Computed values

At the DFT (PBE) level, tantalum diselenide in P6_322 shows a net magnetic moment μ of 0.0 μB per atom.
According to DFT (r2SCAN), Dy2CoTiO6 in P21/c has a spin polarisation of the current along its most favourable direction of 0.0 %, a largest altermagnetic band splitting of 0.00 eV, an average altermagnetic (AM) splitting of opposite-spin bands of 0.000 eV and an E(lowest non-altermagnetic order) − E(lowest altermagnetic order) of -7.3 meV per magnetic atom.
According to r²SCAN+U, K3FeBrF5 in P4/m has a density of 2.95 g/cm3 and a formation energy with respect to competing phases of 169 meV atom⁻¹.
At the DFT (r2SCAN) level, Ba3Ho4O9 in P-6 (remark: 4f levels left out) shows a computed E_gap of 3.6 eV.
At the DFT (PBE) level, potassium ferrate(V) in I-42m shows a heat of formation of -1.4 eV/atom.
At the derived from the RPA on formation and cohesion (on PBEsol's orbitals) level, low-pressure magnesium boron nitride shows a ΔE_f per N atom (RPA) of -2.28 eV.
According to DFT (PBE), SrAuP in P6_3/mmc has a net magnetic moment μ of 0.0 μB per atom.
At the DFT (PBE) level, Hf4OsCu3 in P4/mmm shows a heat of formation of -0.3 eV/atom.
According to r²SCANh, NaAg3TiS4 in P-43m has a mean atomic volume of 24 Å³/atom.
According to DFT (r2SCAN), SrPt3Ga2 in P6/mmm has a net magnetic moment μ of 0.0 μB per atom.
At the DFT (r2SCAN) level, Bi3ThO4F5 in P21/m shows a mean atomic volume of 15 Å³/atom.
According to DFT (r2SCAN), NaPd2InO6 in Cmcm has a mean atomic volume of 14 Å³/atom.
According to r²SCAN+U+rVV10, MnSbF8 in P-1 has a mean atomic volume of 14 Å³/atom.
At the r²SCAN0 level, alpha-quartz silicon dioxide shows a computed E_gap of 9.0 eV. In experiments on it, the optical gap is 8.5 eV (the onset of absorption, not the exciton's peak, at 80 K, by optical absorption, on a single crystal).
At the DFT (PBE) level, elpasolite Cs2KBiF6 shows a density of 4.47 g/cm3, a formation energy with respect to competing phases of -34 meV atom⁻¹ and an E_coh of 3.84 eV/atom.
At the DFT (r2SCAN) level, KSi2BS6 in P1 shows a mean atomic volume of 27 Å³/atom.
At the DFT (r2SCAN) level, Mn4Nb2O13 in C2/m shows a mean atomic volume of 12 Å³/atom.
At the r²SCAN+U level, NaFeO2 in P3121 shows a computed direct gap E_g^dir of 3.51 eV.
At the r²SCAN+rVV10 level, alpha-Sr2VO4 shows a shear modulus of 82 GPa and a Young's modulus E of 208 GPa.
At the r²SCAN+rVV10 level, Sc3CNF2 in R3m shows a density of 3.91 g/cm3, a formation energy with respect to competing phases of 35 meV atom⁻¹ and an E_coh of 6.41 eV/atom.
At the DFT (r2SCAN) level, CaReO3 in P2_1/m shows a net magnetic moment μ of 0.0 μB per atom.
At the r²SCAN+rVV10 level, SrLaAsTe in R3m shows a net magnetic moment μ of 0.0 μB per atom.
At the r²SCAN+rVV10 level, PdTcBr6 in R3 shows a density of 5.17 g/cm3, a formation energy with respect to competing phases of -1 meV atom⁻¹ and an E_coh of 3.00 eV/atom.
At the r²SCAN+U level, Cs2CdVF6 in Fm-3m shows a computed direct gap E_g^dir of 1.64 eV.
At the DFT (r2SCAN) level, CaNiO2 in R-3m shows a heat of formation of -2.1 eV/atom.
At the DFT (PBE) level, ScMnSi in P-62m shows a heat of formation of -0.6 eV/atom.
According to DFT (PBEsol), MoTc4N3 in P-6m2 (remark: metallic, and in good metals electrons carry most of the heat) has a Debye sound velocity of 4.76 km/s, a fastest elastic wave speed in any crystal direction of 8.08 km/s, a speed of the slowest acoustic mode in its slowest direction of 3.97 km/s, a polycrystalline acoustic impedance of 79.8 MRayl and a κ_min (Cahill, 300 K) of 1.42 W/m-K.
According to DFT (PBE), Sm3B2N4 in Immm has a heat of formation of -1.3 eV/atom.
According to DFT (PBE), MnBO3 in C2/c has a heat of formation of -2.0 eV/atom.
According to DFT (PBE), K2LiBaCl5 in I4/mcm has a net magnetic moment μ of 0.0 μB per atom.
At the DFT (r2SCAN) level, NaScTi2O6 in R3 shows a density of 3.95 g/cm3, a formation energy with respect to competing phases of 19 meV atom⁻¹ and an E_coh of 6.42 eV/atom.
According to DFT (PBE), YCo2Si in R-3m has a heat of formation of -0.5 eV/atom.